trigonal RbPbIrH6 (P3m1), in the unit cell of CsPbIrH6 by r2SCAN meta-GGA → avg. NN distance r_NN 1.892 Å, average distance from the Rb site to its 9 nearest neighbors 3.021 Å
hexagonal ScRh3 (P6_3/mmc) by MACE-MPA-0 (machine-learned potential) → volume 15.3 Å³ per atom [observed: ScRh3 (Pm-3m): volume = 14.83 Å³/atom (diffraction)]